orthorhombic Al4GaInAs6 (C222)
functional: PBEsol+D3(BJ)
average volume per atom: 23.1 Å3/atom

monoclinic AgPTe3 (C2/m)
functional: PBE+D3
remark: doubtful: it relaxed to a cell whose proportions differ from the given one's by over 8%
average volume per atom: 29.6 Å3/atom

tetragonal ScMg (P4/mmm)
functional: LDA
average volume per atom: 21.7 Å3/atom

NaMgSb (Cmc21)
functional: MACE-MPA-0 (machine-learned potential)
average volume per atom: 32.8 Å3/atom
experiment: NaMgSb (P4/nmm): volume = 27.57 Å³/atom (diffraction)

rhombohedral BaCaS2 (R-3m)
functional: SevenNet-0+D3(BJ) (machine-learned potential)
average volume per atom: 27.2 Å3/atom

orthorhombic Al3YN4 (Cmmm)
functional: PW91
average volume per atom: 10.2 Å3/atom

3C-carborundum
functional: PET-MAD-S 1.6+D3(BJ) (machine-learned potential)
average volume per atom: 10.2 Å3/atom
experiment: volume = 10.35 Å³/atom (diffraction)

triclinic Al7P3SbAs3 (P1)
functional: GGA-PBE
average volume per atom: 23.1 Å3/atom

trigonal TiTl2F6 (P-3m1)
functional: GGA-PBE
average volume per atom: 17.4 Å3/atom

trigonal AlGa5N6 (P31m)
functional: r²SCAN
average volume per atom: 11.3 Å3/atom

rhombohedral Ti6Hf2C5 (R-3m)
functional: r²SCAN
average volume per atom: 13.0 Å3/atom

hexagonal GaLiGe (P6_3mc)
functional: MACE-MPA-0 (machine-learned potential)
average volume per atom: 17.6 Å3/atom
experiment: volume = 17.07 Å³/atom (diffraction)

trigonal AlTi2Ru3 (P-3m1)
functional: GGA-PBEsol
average volume per atom: 13.8 Å3/atom

rhombohedral GaS (gallium monosulfide) (R3m)
functional: PBE+D3
average volume per atom: 22.1 Å3/atom
experiment: GaS (P63/mmc): volume = 21.57 Å³/atom (diffraction)

L10 FeNi
functional: GGA-PBEsol
average volume per atom: 10.8 Å3/atom
experiment: volume = 11.49 Å³/atom (diffraction)

tetragonal TaP4 (P4/mmm)
functional: MACE-MPA-0 (machine-learned potential)
average volume per atom: 16.8 Å3/atom

monoclinic GaInN2 (Cm)
functional: PET-OMat-S (machine-learned potential)
average volume per atom: 13.8 Å3/atom

trigonal ZnMgSe2 (P3m1)
functional: SevenNet-l3i5 (machine-learned potential)
average volume per atom: 25.4 Å3/atom

luzonite AlGa3As4 (P-43m)
functional: GGA-PBEsol
average volume per atom: 22.7 Å3/atom

triclinic In5AlP2As3Sb (P1)
functional: GGA-PBE
average volume per atom: 28.4 Å3/atom

tetragonal Cu4CdMg (I-4m2)
functional: r²SCAN
average volume per atom: 14.2 Å3/atom

orthorhombic Al3Co6TaNi2 (Pmm2)
functional: GGA-PBEsol
average volume per atom: 11.6 Å3/atom

monoclinic Ta2ScLaO8 (Cm)
functional: optB88-vdW
average volume per atom: 13.4 Å3/atom

tetragonal PbBi2La (P4/mmm)
functional: LDA
average volume per atom: 29.4 Å3/atom

tetragonal ZnMgO2 (I4_1/amd)
functional: rigid-ion Morse (force field)
average volume per atom: 9.3 Å3/atom

CdI2-type hafnium(IV) sulfide
functional: SevenNet-0+D3(BJ) (machine-learned potential)
average volume per atom: 21.4 Å3/atom

Li (Im-3m)
functional: PET-MAD-S 1.6 (machine-learned potential)
average volume per atom: 21.4 Å3/atom
experiment: volume = 21.63 Å³/atom (293 K, diffraction)

Co3NiSiGe (Pm)
functional: r²SCAN
average volume per atom: 11.0 Å3/atom

orthorhombic GaIn4P2As3 (Imm2)
functional: GGA-PBE
average volume per atom: 27.1 Å3/atom

triclinic SnGe5Si10 (P1)
functional: PET-OMAD-S (machine-learned potential)
average volume per atom: 21.5 Å3/atom

trigonal Al2GaInN4 (P3m1)
functional: GGA-PBE
average volume per atom: 12.2 Å3/atom

CsCl-type PbLi
functional: PET-OMat-S (machine-learned potential)
average volume per atom: 22.7 Å3/atom
experiment: volume = 21.84 Å³/atom (diffraction)